Computed values

PET-OMat-S (machine-learned potential) gives trigonal Cd2Hg2S3Se (No. 156) (+2% biaxial strain in the (10-10) plane) a volume of 28.0 Å³/atom.
GGA-PBEsol gives orthorhombic PbGe7 (No. 25) a volume of 24.9 Å³/atom.
LDA gives tetragonal K4SrSe2F2 (No. 123) a volume of 32.3 Å³/atom.
r²SCAN predicts that L12 Pd3Fe has a volume of 14.5 Å³/atom.
WC predicts that cubic Mg3CdO4 (No. 221) (-1% biaxial strain in the (110) plane) has a volume of 10.6 Å³/atom.
GGA-PBEsol predicts that Rb6AuCuO2 (P-6m2) (+2.4% biaxial strain in the (0001) plane) has a volume of 34.9 Å³/atom.
PET-OMat-S (machine-learned potential) predicts that cubic Ga3AlN4 (No. 215) (-2% biaxial strain in the (001) plane) has a volume of 11.2 Å³/atom.
GGA-PBE predicts that cubic MgAl2 (No. 227) (-0.75% biaxial strain in the (001) plane) has a volume of 18.8 Å³/atom.
LDA predicts that hexagonal ZrMoSe4 (No. 187) has a volume of 21.3 Å³/atom.
PET-OMat-S+D3(BJ) (machine-learned potential) predicts that monoclinic HfZrO4 (No. 7) (-3% biaxial strain in the (001) plane) has a volume of 11.3 Å³/atom.
optB88-vdW predicts that rhombohedral GeBiSbS4 (No. 160) has a volume of 23.8 Å³/atom.
GGA-PBEsol predicts that orthorhombic SnTi2O6 (No. 21) has a volume of 21.0 Å³/atom.
PET-OMat-S (machine-learned potential) predicts that orthorhombic In3GaAsSb3 (No. 25) (+0.8% uniaxial strain along [010]) has a volume of 33.2 Å³/atom.
GGA-PBEsol predicts that monoclinic Zr2Ti2CoPt (No. 12) (-2% biaxial strain in the (100) plane) has a volume of 16.2 Å³/atom.
GGA-PBE gives tetragonal AgInTe2 (No. 115) (at 0.5 GPa) a volume of 34.3 Å³/atom. Experiment gives AgInTe2 (I-42d) at ambient pressure a volume of 33.02 Å³/atom (diffraction).
GGA-PBEsol predicts that FeRhNiAl (Pmmm) has a volume of 12.3 Å³/atom.
MACE-MPA-0 (machine-learned potential) predicts that DyTaO4 (P2/c) (remark: not the ground state) has a volume of 12.6 Å³/atom. In the lab, it shows a volume of 12.36 Å³/atom (diffraction).
PBE+D3(BJ) gives monoclinic Sb4As3I3 (No. 12) a volume of 29.6 Å³/atom.
EAM (force field) predicts that AuCu2 (Fd-3m) has a volume of 13.6 Å³/atom.
r²SCAN+D3(BJ) predicts that triclinic HfZrS4 (No. 2) has a volume of 22.4 Å³/atom.
GGA-PBEsol predicts that trigonal Cu2GaAlO4 (No. 164) (-1% uniaxial strain along [0001]) has a volume of 10.4 Å³/atom.
SevenNet-l3i5 (machine-learned potential) predicts that tetragonal Cu2InGaS4 (No. 82) has a volume of 20.4 Å³/atom.
PET-MAD-S 1.6 (machine-learned potential) gives monoclinic CoGe (C2/m) (+1.6% biaxial strain in the (001) plane) a volume of 13.2 Å³/atom.
rigid-ion Morse (force field) gives cubic NiO (No. 225) (-0.8% biaxial strain in the (110) plane) (remark: not the ground state) a volume of 9.1 Å³/atom. In the lab, unstrained NiO (Fm-3m) shows a volume of 9.12 Å³/atom (diffraction).